Calculated properties

formula  space group  case  functional  remark  result  measured
Zr6CI12  R-3  neutral H interstitial, 38-atom cell, from the pure elements  WC  doubtful: it includes the strain energy of another functional's geometry  defect formation energy 0.04 eV  -
delafossite AlCuO2  R-3m, rhombohedral  substitutional arsenic on the oxygen site (AsO), sublattice concentration 1/14  r2SCAN meta-GGA  -  computed widest gap near the Fermi level 1.069 eV; computed gap between filled and empty levels 0.000 eV  -
barium ytterbium nickel oxide BaYb2NiO5  Immm, orthorhombic  -  PBEsol+SOC  4f moments left out  density of states within about 0.2 eV of the Fermi level 0.294 states/eV per atom; largest spin moment on one atom 0.870 μB; largest orbital moment on one atom, in size 0.074 μB  -
titanium telluride Ti5Te8  C2/m, monoclinic  neutral vacant titanium site (VTi) (7-fold site), Te-rich case, periodic cell with 26 atoms  r2SCAN meta-GGA  -  defect formation energy -0.09 eV  -
tin platinum sulfide Sn2PtS6  C2/m, monoclinic  ultrathin sheet, layer number N = 1  rev-vdW-DF2  -  ionization potential 6.48 eV  -
intermetallic RuIr3Co3  P63/m, hexagonal  neutral vacant ruthenium site (VRu), calculated in a cell of 28 atoms  DFT (PBEsol)  -  mean outward shift of the defect site's first shell of neighbours -0.022 Å; largest shift of a host atom 0.050 Å  -
intermetallic Rh2PtIn  P4/mmm, tetragonal  neutral platinum-on-rhodium antisite defect (PtRh), calculated in a cell of 32 atoms  r2SCAN meta-GGA  -  density of states within about 0.4 eV of the Fermi level 0.823 states/eV per atom  -
iridium palladium silicide IrPdSi2  Pmc21, orthorhombic  (010) surface plane, 6.1 Å thick  HSE06 hybrid DFT  doubtful: it includes the strain energy of another functional's geometry  surface energy 1.97 J/m²  -
AsIn6P2Sb3  Pmm2, orthorhombic  neutral vacant phosphorus site (VP) (site 1 of 2), 24-atom host supercell, chemical potentials taken from the elemental phases  r2SCAN meta-GGA  -  defect formation energy 2.22 eV  -
calcium nickel zinc antimonide Ca3Ni2Zn2Sb4  P-3m1, trigonal  -  PBEsol+DMFT  -  largest lasting moment of a d shell in the paramagnet 0.303 μB; largest instantaneous moment of a d shell 0.953 μB  -
fergusonite YNbO4  C2/c  La substituting for Y, 1 in 8  WC  doubtful: it includes the strain energy of another functional's geometry  substitution energy 0.60 eV  -
zirconium titanium niobium nitride Zr2Ti3NbN6  Pm, monoclinic  neutral zirconium-on-titanium antisite defect (ZrTi) (site 3 of 3), calculated in a cell of 24 atoms  HSE06 hybrid DFT  -  density of states within about 0.4 eV of the Fermi level 0.309 states/eV per atom  -
intermetallic BaZn2Al5  Immm, orthorhombic  -  DFT (PBEsol)  -  density of states within about 0.2 eV of the Fermi level 0.290 states/eV per atom; shear modulus (Hill average) 41.53 GPa; Young's modulus (Hill average) 102.1 GPa; Poisson's ratio (Hill average) 0.229; longitudinal speed of sound in a polycrystal 5.260 km/s; transverse speed of sound in a polycrystal 3.117 km/s  -
lithium scandium titanium oxide LiScTi2O6  Pmc21, orthorhombic  neutral vacant lithium site (VLi), 40-atom host supercell, chemical potentials taken from the elemental phases  r2SCAN meta-GGA  -  defect formation energy 5.26 eV  -
12H-CdI2  P-3m1, trigonal  ultrathin sheet, N = 2 layers  N12  -  ionization potential 6.09 eV  -
tin oxide Sn3O4  P21/c, monoclinic  substitutional hafnium on the tin site (HfSn) (6-fold site), sublattice concentration 1/12  MACE-MPA-0 (machine-learned potential)  doubtful: it includes the strain energy of another functional's geometry  substitution energy -5.46 eV  -
Hf2S3Se3Zr  P31m, trigonal  neutral copper at an interstitial site (Cu_i), calculated in a cell of 27 atoms  r2SCAN+D3(BJ)  doubtful  net spin moment of the cell 0.463 μB; largest spin moment on one atom 0.042 μB  -
Ca2BiAsO6  Cmc21  -  r2SCANh  -  computed band gap 4.42 eV  -
NbCr2SeS5  Cm  -  rev-vdW-DF2  -  density of states within about 0.4 eV of the Fermi level 0.540 states/eV per atom; spin polarisation near the Fermi level 31.28 %; largest spin moment on one atom 2.341 μB; energy of mixing from NbCr2Se6 and NbCr2S6 in the C2/m structure -6.811 meV/atom  -
ZrPd6Au2  C2/m  (100) surface, 4.2 Å film  HSE06 hybrid DFT  -  computed band gap 0.00 eV  -
NaHgF3  R3c  (11-20) surface, 8.8 Å film  DFT-LDA  -  ionization potential 7.44 eV  -
beta-ZnP2  P21/c  B substituting for Zn (site 1 of 2), 1 in 8  mTASK  doubtful: the k-mesh, or the interpolation on it, may be too coarse  computed widest gap near the Fermi level 0.851 eV  undoped ZnP2 (beta, monoclinic, P21/c): band gap 1.6 eV (exciton optical spectroscopy)
magnesium copper selenide MgCu2Se2  -  (11-20)-oriented film, thickness: approx. 8 Å, indexing: ordered cell, substitution: Te for outermost Se  HSE06 hybrid DFT  -  ionization potential 4.91 eV  -
intermetallic LaTa2Ir2  I4/mmm, tetragonal  neutral iridium-on-tantalum antisite defect (IrTa), 25-atom host supercell, chemical potentials taken from the elemental phases  HSE06 hybrid DFT  doubtful: it includes the strain energy of another functional's geometry  defect formation energy 0.98 eV  -
NbPtS3Se  Pm, monoclinic  neutral vacant platinum site (VPt), calculated in a cell of 24 atoms  rev-vdW-DF2  -  density of states within about 0.4 eV of the Fermi level 0.185 states/eV per atom  -
HfTi3Cr3N7  I4mm  -  PBEsol+DMFT  not the ground state  largest lasting moment of a d shell in the paramagnet 2.798 μB; largest instantaneous moment of a d shell 3.060 μB  -
scandium oxide Sc2O  I41/amd, tetragonal  (110) surface plane, 10.8 Å thick  HSE06 hybrid DFT  -  computed band gap 0.00 eV  -
LaPtPdIn  P-6m2  Au substituting for Pt, 1 in 8  DFT (PBEsol)  -  substitution energy 0.40 eV  -
ordered Pb4Se1.5S1.5  C2/m, monoclinic  -  DFT (PBEsol)  -  computed band gap 0.00 eV  -
Ag2AlInPd2Zr2  P-4m2, tetragonal  substitutional cadmium on the indium site (CdIn), sublattice concentration 1/4  HSE06 hybrid DFT  -  density of states within about 0.4 eV of the Fermi level 0.369 states/eV per atom  -
AsGa8N2P3Sb2  C2, monoclinic  -  HSEsol  -  computed band gap 1.47 eV  -
C2N2NiS2  C2/m, monoclinic  -  DFT-LDA  -  net moment 0.25 μB per atom  -